compound  symmetry  system  theory  remark  result  experiment
tetragonal SrPd$_{2}$P$_{2}$  No. 139  -  DFT-PBEsol  -  ab-plane electron-phonon resistivity at 300 K 29.03 μΩ-cm; phonon-limited electrical resistivity ρ$_{c}$ at 300 K 11.79 μΩ-cm; λ 0.436; mean free path of electrons at 300 K 7.616 nm  electron–phonon coupling constant 0.42 (single crystal, by McMillan's formula)
tetragonal LaCo$_{2}$B$_{2}$  No. 139  -  DFT-PBEsol  -  ab-plane electron-phonon resistivity at 300 K 24.96 μΩ-cm; phonon-limited electrical resistivity ρ$_{c}$ at 300 K 15.32 μΩ-cm; λ 0.322; mean free path of electrons at 300 K 7.231 nm  resistivity 70 μΩ cm (polycrystal, 300 K, DC four-probe)
tetragonal MoNiSi$_{2}$  No. 129  -  DFT (r2SCAN)  doubtful  ab-plane electron-phonon resistivity at 300 K 38.89 μΩ-cm; phonon-limited electrical resistivity ρ$_{c}$ at 300 K 33.25 μΩ-cm; λ 0.093; mean free path of electrons at 300 K 16.98 nm  -
rhombohedral ordered ScSe$_{0.5}$Te$_{0.5}$  No. 160  -  DFT (r2SCAN)  -  ab-plane electron-phonon resistivity at 300 K 70.51 μΩ-cm; phonon-limited electrical resistivity ρ$_{c}$ at 300 K 116.5 μΩ-cm; λ 0.412; mean free path of electrons at 300 K 3.360 nm  -
tetragonal Sc$_{2}$RuIn  No. 123  -  DFT-PBEsol  -  ab-plane electron-phonon resistivity at 300 K 17.40 μΩ-cm; phonon-limited electrical resistivity ρ$_{c}$ at 300 K 10.24 μΩ-cm; λ 0.216; mean free path of electrons at 300 K 12.57 nm  -
hexagonal RbCd$_{5}$  No. 191  lattice fixed to that of RbAu$_{5}$  DFT (r2SCAN)  -  ab-plane electron-phonon resistivity at 300 K 36.07 μΩ-cm; phonon-limited electrical resistivity ρ$_{c}$ at 300 K 12.16 μΩ-cm; λ 0.718; mean free path of electrons at 300 K 7.015 nm  -
LaCuNiGe2  I-4m2  on the lattice of LaCuAuGe2  DFT (r2SCAN)  -  ab-plane electron-phonon resistivity at 300 K 31.97 μΩ-cm; phonon-limited electrical resistivity ρ$_{c}$ at 300 K 19.52 μΩ-cm; λ 0.476; mean free path of electrons at 300 K 5.735 nm  -
tetragonal Sc$_{3}$Zn$_{2}$Cd  No. 123  lattice fixed to that of Sc$_{3}$Zn$_{2}$In  DFT-PBEsol  -  ab-plane electron-phonon resistivity at 300 K 34.94 μΩ-cm; phonon-limited electrical resistivity ρ$_{c}$ at 300 K 34.22 μΩ-cm; λ 0.311; mean free path of electrons at 300 K 3.986 nm  -
trigonal ZrNb$_{3}$C$_{2}$N$_{2}$  No. 156  lattice fixed to that of TaNb$_{3}$C$_{2}$N$_{2}$  DFT-PBEsol  -  ab-plane electron-phonon resistivity at 300 K 34.23 μΩ-cm; phonon-limited electrical resistivity ρ$_{c}$ at 300 K 359.6 μΩ-cm; λ 0.632; mean free path of electrons at 300 K 2.720 nm  -
tetragonal ordered Hf$_{1.5}$Zr$_{0.5}$Rh  No. 123  -  DFT (r2SCAN)  -  ab-plane electron-phonon resistivity at 300 K 28.89 μΩ-cm; phonon-limited electrical resistivity ρ$_{c}$ at 300 K 65.41 μΩ-cm; λ 0.535; mean free path of electrons at 300 K 4.149 nm  -
tetragonal ordered Mg$_{0.2}$Zn$_{0.8}$  No. 87  -  DFT (r2SCAN)  -  ab-plane electron-phonon resistivity at 300 K 9.783 μΩ-cm; phonon-limited electrical resistivity ρ$_{c}$ at 300 K 10.20 μΩ-cm; λ 0.774; mean free path of electrons at 300 K 8.133 nm  -
tetragonal RhCu$_{2}$Zn$_{4}$  No. 139  -  DFT (r2SCAN)  -  ab-plane electron-phonon resistivity at 300 K 28.19 μΩ-cm; phonon-limited electrical resistivity ρ$_{c}$ at 300 K 12.07 μΩ-cm; λ 0.296; mean free path of electrons at 300 K 10.13 nm  -
hexagonal LuO (lutetium monoxide)  No. 194  -  DFT-PBEsol  -  ab-plane electron-phonon resistivity at 300 K 40.13 μΩ-cm; phonon-limited electrical resistivity ρ$_{c}$ at 300 K 13.16 μΩ-cm; λ 0.498; mean free path of electrons at 300 K 5.598 nm  -
tetragonal IrGaO$_{4}$  No. 109  -  DFT (r2SCAN)  doubtful  ab-plane electron-phonon resistivity at 300 K 32.47 μΩ-cm; phonon-limited electrical resistivity ρ$_{c}$ at 300 K 75.71 μΩ-cm; λ 0.129; mean free path of electrons at 300 K 9.854 nm  -
Mo3IrRhAl3  P3m1  -  DFT (r2SCAN)  -  ab-plane electron-phonon resistivity at 300 K 48.02 μΩ-cm; phonon-limited electrical resistivity ρ$_{c}$ at 300 K 86.97 μΩ-cm; λ 0.518; mean free path of electrons at 300 K 3.291 nm  -
hexagonal TiAuAl  No. 189  lattice fixed to that of TiIrAl  DFT-PBEsol  -  ab-plane electron-phonon resistivity at 300 K 171.6 μΩ-cm; phonon-limited electrical resistivity ρ$_{c}$ at 300 K 75.36 μΩ-cm; λ 0.903; mean free path of electrons at 300 K 1.549 nm  -
V6CN2  P-31m  on the lattice of Ta6CN2  DFT (r2SCAN)  doubtful  ab-plane electron-phonon resistivity at 300 K 185.2 μΩ-cm; phonon-limited electrical resistivity ρ$_{c}$ at 300 K 109.7 μΩ-cm; λ 0.970; mean free path of electrons at 300 K 1.129 nm  -
tetragonal Cu$_{2}$As  No. 129  -  DFT-PBEsol  -  ab-plane electron-phonon resistivity at 300 K 11.84 μΩ-cm; phonon-limited electrical resistivity ρ$_{c}$ at 300 K 15.43 μΩ-cm; λ 0.426; mean free path of electrons at 300 K 8.204 nm  -
tetragonal YTiRu$_{2}$  No. 123  -  DFT (r2SCAN)  -  ab-plane electron-phonon resistivity at 300 K 5.476 μΩ-cm; phonon-limited electrical resistivity ρ$_{c}$ at 300 K 6.028 μΩ-cm; λ 0.165; mean free path of electrons at 300 K 21.14 nm  -
tetragonal IrO$_{2}$ (iridium(IV) oxide)  No. 136  -  DFT-PBEsol  -  ab-plane electron-phonon resistivity at 300 K 6.903 μΩ-cm; phonon-limited electrical resistivity ρ$_{c}$ at 300 K 11.08 μΩ-cm; λ 0.155; mean free path of electrons at 300 K 16.46 nm  resistivity 28 μΩ cm (rutile, single crystal, in the basal plane, 300 K, resistivity), resistivity 49 μΩ cm (rutile, single crystal, along c, 300 K, resistivity)
Nb2W3Al  R-3m  on the lattice of Nb2V3Al  DFT-PBEsol  -  ab-plane electron-phonon resistivity at 300 K 13.08 μΩ-cm; phonon-limited electrical resistivity ρ$_{c}$ at 300 K 14.16 μΩ-cm; λ 0.295; mean free path of electrons at 300 K 9.013 nm  -
hexagonal Ba$_{2}$PdCuSb$_{2}$  No. 187  -  DFT-PBEsol  doubtful  ab-plane electron-phonon resistivity at 300 K 18.10 μΩ-cm; λ 0.226  -
tetragonal Ta$_{2}$CuAl$_{5}$  No. 123  lattice fixed to that of Mo$_{2}$CuAl$_{5}$  DFT (r2SCAN)  -  ab-plane electron-phonon resistivity at 300 K 71.67 μΩ-cm; phonon-limited electrical resistivity ρ$_{c}$ at 300 K 43.97 μΩ-cm; λ 0.483; mean free path of electrons at 300 K 3.146 nm  -
tetragonal Rh$_{2}$IrAl$_{3}$  No. 123  -  DFT (r2SCAN)  -  ab-plane electron-phonon resistivity at 300 K 4.939 μΩ-cm; phonon-limited electrical resistivity ρ$_{c}$ at 300 K 4.826 μΩ-cm; λ 0.113; mean free path of electrons at 300 K 62.73 nm  -